First-principles data

Task: estimate the WC result for tetragonal CoAgZn2 in No. 123 (-1% biaxial strain in the (001) plane) (remark: doubtful).
Answer: density of states within about 0.2 eV of the Fermi level 0.566 states/eV per atom

Task: estimate the DFT (PBE) result for AuAg2Sn in Pmm2 (+1.6% biaxial strain in the (010) plane).
Answer: density of states within about 0.2 eV of the Fermi level 0.297 states/eV per atom

Q: What does MACE-MPA-0 (machine-learned potential) give for orthorhombic CoVO4 in No. 65 (+1% biaxial strain in the (100) plane)?
A: The volume is 10 Å³ per atom.

Q: What does rSCAN give for tetragonal YNi2B2C in No. 139 (remark: doubtful: it includes the strain energy of another functional's geometry)?
A: The energy of formation is -0.6 eV per atom.

Task: estimate the r2SCAN meta-GGA result for cubic Mo3Ti in No. 223 (remark: doubtful: it includes the strain energy of another functional's geometry).
Answer: energy of formation 0.0 eV per atom

Q: What does SevenNet-0+D3(BJ) (machine-learned potential) give for In4SnSiO10 in Amm2?
A: The volume is 13 Å³ per atom.

Q: What does revPBE give for AgFeC2O6 in R-3 (-1% uniaxial strain along [0001]) (remark: not the ground state)?
A: The net moment is 0.5 μB per atom.

Task: estimate the DFT-LDA result for a two-dimensional (2D) nanosheet of TaSnS4 (-1.2% biaxial strain in its plane).
Answer: density of states within about 0.2 eV of the Fermi level 0.386 states/eV per atom and mean in-plane stress, positive in tension -1.159 N/m

Q: What does AM05 give for orthorhombic TlTaS3 in No. 62?
A: The calculated band gap is 0.5 eV.
Experiment gives it an optical gap of 0.78 eV (at an unstated temperature).

Q: What does HSE06@PBE give for a two-dimensional (2D) nanosheet of MoS2 (-0.8% uniaxial strain in its plane, at right angles to a shortest lattice vector)?
A: The electron affinity is 3.6 eV.

Q: What does WC give for cubic WS2 in No. 227?
A: The volume is 17 Å³ per atom.
Experiment gives WS2 (R3m) a volume of 17.74 Å³/atom (diffraction).

Q: What does PET-OMat-S (machine-learned potential) give for Ba2CuO2Te in P4/mmm (-0.5% uniaxial strain along [001])?
A: The volume is 23 Å³ per atom.

Q: What does MACE-MPA-0 (machine-learned potential) give for monoclinic W3Pt2Si4 in No. 12 (remark: without LO-TO splitting)?
A: The top optical phonon is 344 cm⁻¹.

Task: estimate the DFT (PBEsol) result for a two-dimensional (2D) nanosheet of ScBiSb2Te6 (+1% biaxial strain in its plane).
Answer: energy relative to the unstrained cell 1.350 meV/atom and mean in-plane stress, positive in tension 0.685 N/m

Task: estimate the SevenNet-l3i5 (machine-learned potential) result for tetragonal K2NiO2 in No. 139 (-2.4% biaxial strain in the (001) plane) (remark: without LO-TO splitting).
Answer: top optical phonon 834 cm⁻¹

Task: estimate the MACE-MPA-0 (machine-learned potential) result for orthorhombic GaAl2Sb3 in No. 44.
Answer: volume 30 Å³ per atom